Na2Au2TeSe (P4mm) by PET-MAD-S 1.6 (machine-learned potential) → volume 23.6 Å³/atom
InScO3 (R-3) by r2SCAN+rVV10 → volume 12.1 Å³/atom
ordered Sc0.75In0.25N (Pmmm) by LDA → volume 11.2 Å³/atom
TaMoN2 (P-3m1) by SevenNet-l3i5 (machine-learned potential) → volume 10.9 Å³/atom
L11 CuPt by MACE-MPA-0 (machine-learned potential) → volume 14.0 Å³/atom
orthorhombic PdS2 (Pbca) by r2SCAN+rVV10 → volume 19.1 Å³/atom [measured: volume 18.99 Å³/atom (diffraction)]
ordered Mg0.5Hg0.5Se (P3m1) by MACE-MPA-0 (machine-learned potential) → volume 29.1 Å³/atom
alpha-magnesium hydride by GGA-PBEsol → volume 10.0 Å³/atom [measured: volume 10.27 Å³/atom (diffraction)]
ordered Si0.5Ge0.25Sn0.25 (Pmma) by LDA → volume 23.3 Å³/atom
ordered Ga0.5Al0.5Sb0.25P0.75 (P3m1) by PET-OMAD-S (machine-learned potential) → volume 22.2 Å³/atom
SnCdPAs (R3m) by PET-OMAD-S (machine-learned potential) → volume 26.8 Å³/atom
InAgAu3 (P3m1) by MACE-MPA-0 (machine-learned potential) → volume 21.3 Å³/atom
TiGePTe2 (R3m) by LDA → volume 22.2 Å³/atom
MgHgSeTe (Cm) by GGA-PBE → volume 31.9 Å³/atom
ordered InSb0.75As0.25 (P-43m) by PET-OMAD-S (machine-learned potential) → volume 32.9 Å³/atom
calcium chloride (P-3m1) by r2SCAN+rVV10 → volume 27.6 Å³/atom [measured: CaCl2 (Pnnm): volume 28.09 Å³/atom (diffraction)]